As measured, undoped AgAlO2 (3-layer polytype, R-3m) has a band gap of 3.2 eV (powder, diffuse reflectance). We ran hybrid DFT (HSE06) on a Rh_Al center in delafossite AgAlO2 [R-3m, #166] (1 in 13) and found that its calculated largest energy gap near the Fermi level is 2.586 eV and its calculated energy of the lowest unoccupied state relative to the highest occupied state is 2.586 eV. We ran HISS on CaMgGe [P31m, #157] and found that its calculated largest energy gap near the Fermi level is 0.447 eV and its calculated energy of the lowest unoccupied state relative to the highest occupied state is 0.447 eV. We ran hybrid DFT (HSE06) on Pt substituting for Ag in Ag2BiAlS4 [Pmn21] (1 in 8) and found that its calculated largest energy gap near the Fermi level is 1.677 eV and its calculated energy of the lowest unoccupied state relative to the highest occupied state is 0.000 eV. We ran DD-r2SCANH on As substituting for O in NiTiO3 [R3c] (1 in 24) (remark: not the ground state) and found that its calculated largest energy gap near the Fermi level is 1.336 eV, its calculated energy of the lowest unoccupied state relative to the highest occupied state is 1.336 eV, its net spin magnetic moment per cell is 15 μB and its maximum atom-resolved spin moment is 1.722 μB. We ran r2SCAN50 on a Vac_U^{×} center in Cs2UO2Cl4 [C2/m, #12] (36-atom cell) and found that its calculated largest energy gap near the Fermi level is 3.232 eV and its calculated energy of the lowest unoccupied state relative to the highest occupied state is 3.155 eV. We ran DFT (r2SCAN) on a neutral Al vacancy (site 2 of 2) in Sc2InAl2N5 [Imm2] (50-atom cell) (remark: doubtful: the moment doesn't fit the electron count, so bands are partly filled on this k-mesh) and found that its calculated largest energy gap near the Fermi level is 1.335 eV and its calculated energy of the lowest unoccupied state relative to the highest occupied state is 0.000 eV. When a Vac_Br^{×} center (next to 4 Na) in ordered Rb0.4Na0.6Br [C2/m, #12] (30-atom cell) is calculated with hybrid DFT (HSE06), the calculated largest energy gap near the Fermi level is 3.764 eV, the calculated energy of the lowest unoccupied state relative to the highest occupied state is 0.617 eV, the net spin magnetic moment per cell is 1 μB and the maximum atom-resolved spin moment is 0.055 μB. As measured, undoped In2S3 (beta, tetragonal, I41/amd) has a band gap of 2.0 eV (single crystal, optical absorption). We ran hybrid DFT (HSE06) on a Te_S center in corundum-type In2S3 (1 in 24) and found that its calculated largest energy gap near the Fermi level is 1.147 eV and its calculated energy of the lowest unoccupied state relative to the highest occupied state is 1.147 eV. When a Sr_Zr center (8-fold site) in Zr3GeO8 [I-42m, #121] (1 in 6) is calculated with DFT (LDA), the calculated largest energy gap near the Fermi level is 3.907 eV and the calculated energy of the lowest unoccupied state relative to the highest occupied state is 0.000 eV. Experimentally, undoped NiMoO4 (P2/c) has a band gap of 1.7 eV (polycrystal, 295 K, optical reflectance edge). When a Pd_Ni center in wolframite-type NiMoO4 (1 in 4) is calculated with B3LYP (remark: doubtful: a missing or small moment may come from starting with too little spin, or none), the calculated largest energy gap near the Fermi level is 1.266 eV, the calculated energy of the lowest unoccupied state relative to the highest occupied state is 0.000 eV and the net spin magnetic moment per cell is 5.999 μB. When Rb2PbTe2 [Ibam, #72] is calculated with DD-PBE0, the calculated largest energy gap near the Fermi level is 2.334 eV and the calculated energy of the lowest unoccupied state relative to the highest occupied state is 2.334 eV. We ran DFT (PBEsol) on a H_i^{×} center in cubic CsVF3 (30-atom cell) and found that its calculated largest energy gap near the Fermi level is 0.633 eV and its calculated energy of the lowest unoccupied state relative to the highest occupied state is 0.633 eV. We ran DFT (LDA) on ordered MgIn1.5Ga0.5O4 [R-3m, #166] and found that its calculated largest energy gap near the Fermi level is 1.956 eV and its calculated energy of the lowest unoccupied state relative to the highest occupied state is 1.956 eV. We ran HSE03 on a Sb_P center in Be2PN3 [Cmc21, #36] (1 in 6) and found that its calculated largest energy gap near the Fermi level is 5.324 eV and its calculated energy of the lowest unoccupied state relative to the highest occupied state is 5.324 eV. When a Co_Ni center in Rb3NiO2 [P42/mnm, #136] (1 in 4) is calculated with hybrid DFT (HSE06), the calculated largest energy gap near the Fermi level is 2.349 eV, the calculated energy of the lowest unoccupied state relative to the highest occupied state is 2.349 eV, the net spin magnetic moment per cell is 5 μB and the maximum atom-resolved spin moment is 1.878 μB. When a vanadium-for-Cr substitution in CrPO5 [Cc, #9] (1 in 4) is calculated with HSEsol, the calculated largest energy gap near the Fermi level is 3.335 eV, the calculated energy of the lowest unoccupied state relative to the highest occupied state is 3.335 eV, the net spin magnetic moment per cell is 3 μB and the maximum atom-resolved spin moment is 0.901 μB.